When Co$_{2}$PdNi$_{3}$ (space group No. 156) is calculated with EAM (force field), the incompressibility is 170 GPa.

When PtNi$_{3}$GeSi$_{3}$ (space group No. 6) is calculated with DFT (PBEsol), the a-axis lattice constant is 5.265 angstrom, the lattice parameter b is 3.421 angstrom, the cell length c is 5.740 angstrom, the crystal density is 8.481 g cm⁻³, the average nearest-neighbor distance is 2.319 angstrom and the β (conventional cell) is 90.17 degrees.

When hcp Ni (space group No. 194) is calculated with MEAM (force field), the mean atomic volume is 10.9 Å3/atom. Experimentally, Ni (Fm-3m) has a volume of 10.94 Å³/atom (293 K, diffraction).

We ran DFT (PBEsol) on ZrSiC$_{2}$ (space group No. 186) (ε$_{biax}$ = -2% in the (0001) plane) and found that its m$_{e}$* is 0.43 mₑ.

When ScGa$_{2}$AlO$_{6}$ (space group No. 146) (ε$_{biax}$ = -2.25% in the (0001) plane) is calculated with DFT (PBEsol), the static dielectric constant κ is 14.2.

When AlBN$_{2}$ (space group No. 115) (ε$_{biax}$ = -1% in the (100) plane) is calculated with r2SCAN meta-GGA, the mean atomic volume is 8.0 Å3/atom.

When Ga$_{3}$AlN$_{4}$ (space group No. 156) is calculated with DFT (PBE) (remark: without LO-TO splitting), the highest phonon wavenumber at q = 0 (without LO–TO splitting) is 740 cm⁻¹.

We ran rigid-ion Morse (force field) on MgZnO$_{2}$ (space group No. 166) (ε$_{biax}$ = -2% in the (0001) plane) and found that its strain energy per atom is 9.044 meV per atom and its ⟨σ$_{∥}$⟩ (tension positive) is -8.069 GPa.